{"formula": "monoclinic Ca2La4CoNi3", "sg": "Cm", "case": "(001) in-plane biaxial strain of +1%", "xc": "vdW-DF3-opt1", "mean density of states in a window of roughly ±0.2 eV centred on EF [states/eV per atom]": 0.884}
{"formula": "rhombohedral In6AlP5As2", "sg": "R3m", "xc": "PET-OMat-S (machine-learned potential)", "E_form [eV/atom]": -0.3}
{"formula": "rhombohedral Pb2SnBr6", "sg": "R-3m", "case": "under an applied pressure of 4 GPa", "xc": "DFT (LDA)", "remark": "without LO-TO splitting", "highest phonon wavenumber at q = 0 (without LO–TO splitting) [cm-1]": 186}
{"formula": "tetragonal CaPdAu6", "sg": "I4/mmm", "xc": "PET-MAD-S 1.6 (machine-learned potential)", "softest optical mode frequency at q = 0 (negative if unstable) [cm-1]": 50.86}
{"formula": "La4BiAsSb2", "sg": "P2/m", "xc": "DFT-PBEsol", "atomic volume [A^3/atom]": 33}
{"formula": "hexagonal W4MoC5", "sg": "P-6m2", "xc": "DFT (r2SCAN)", "atomic volume [A^3/atom]": 10}
{"formula": "β′-MoO3", "sg": "P21/c", "case": "-2% biaxial strain in the (001) plane", "expt.": "unstrained MoO3 (P21/c): volume = 13.34 Å³/atom (diffraction)", "xc": "CHGNet 0.3.0 (machine-learned potential)", "atomic volume [A^3/atom]": 15}
{"formula": "tetragonal Sr4MgO5", "sg": "I4/mmm", "xc": "HSE06+BSE", "binding energy Eb of the lowest-energy direct exciton [eV]": 0.551, "lowest bright exciton energy [eV]": 4.100, "refractive index at λ = 589 nm from the Bethe–Salpeter equation": 1.937}
{"formula": "tetragonal SnC", "sg": "P42/mnm", "xc": "hybrid DFT (HSE06)", "calculated lowest direct band-gap energy E_dir [eV]": 1.857}
{"formula": "hexagonal BaPdO3", "sg": "P63/mmc", "xc": "OFR2", "ΔE relative to P63mc [meV/atom]": 10.59}
{"formula": "triclinic BaSrB2S5", "sg": "P1", "xc": "hybrid DFT (HSE06)", "calculated VBM–CBM gap [eV]": 3.5}
{"formula": "hexagonal TaNbCN", "sg": "P-6m2", "xc": "WC", "E_form [eV/atom]": -0.8}